According to PET-MAD-S 1.6 (machine-learned potential), Ga4PAsSb2 (P3m1) has a volume of 25.1 Å³/atom.

According to Stillinger-Weber (force field), HgCd2S2Se (P3m1) (-0.8% (0001) biaxial strain) has a volume of 25.6 Å³/atom.

At the DFT (r2SCAN) level, ZnB4Pb (Pmmm) shows a volume of 11.7 Å³/atom.

According to rev-vdW-DF2, marcasite-type ruthenium diantimonide (+1% (001) biaxial strain) has a volume of 22.7 Å³/atom. As measured, unstrained RuSb2 (Pnnm) has a volume of 21.05 Å³/atom (diffraction).

According to optB86b-vdW, hexagonal epsilon-niobium mononitride (input structure: variant 1 in space group P63/mmc) has a volume of 11.0 Å³/atom. In experiments on NbN (Fm-3m), the volume is 10.50 Å³/atom (diffraction).

At the PET-OMat-S (machine-learned potential) level, CsCl-type sodium iodide shows a volume of 33.6 Å³/atom. When NaI (Fm-3m) is measured, the volume is 33.90 Å³/atom (diffraction).

According to GFN1-xTB (tight binding), zirconium diselenide (ZrSe2) (P6_3/mmc) (remark: doubtful: it relaxed to a cell whose proportions differ from the given one's by over 8%) has a volume of 23.9 Å³/atom.

According to PET-OMat-S (machine-learned potential), Na2ScBiSb (P4/nmm) (+1.6% biaxial strain in the (001) plane) has a volume of 32.3 Å³/atom.

At the PET-OMat-S (machine-learned potential) level, AuTe2I (Pmma) (-2.4% biaxial strain in the (001) plane) shows a volume of 31.4 Å³/atom. As measured, unstrained AuTe2I (Pmma) has a volume of 30.24 Å³/atom (diffraction).

At the DFT (r2SCAN) level, hcp hafnium (P6_3/mmc) (-1% axial strain in the [11-20] direction) shows a volume of 22.1 Å³/atom. In experiments on unstrained Hf (P63/mmc), the volume is 22.35 Å³/atom (diffraction).

According to RPBE, ScAlN2 (P4/mmm) has a volume of 10.4 Å³/atom.

According to SevenNet-0+D3(BJ) (machine-learned potential), BST50 (BaSrTi2O6) (Cm) has a volume of 12.6 Å³/atom.

At the GFN1-xTB (tight binding) level, the cobalt nickel silicide CoNi2Si6 (Immm) (at 5 gigapascals) shows a volume of 13.8 Å³/atom.

At the DFT (PBEsol) level, Nb2VRe (P2/m) (+2% uniaxial strain along [010]) shows a volume of 15.6 Å³/atom.

According to DFT (PBEsol), Ti2Nb2CoRu3 (Fmmm) (-1.5% biaxial strain in the (100) plane) (remark: doubtful) has a volume of 14.4 Å³/atom.

At the rVV10 level, the cadmium lead selenide CdPbSe2 (P-6m2) shows a volume of 35.4 Å³/atom.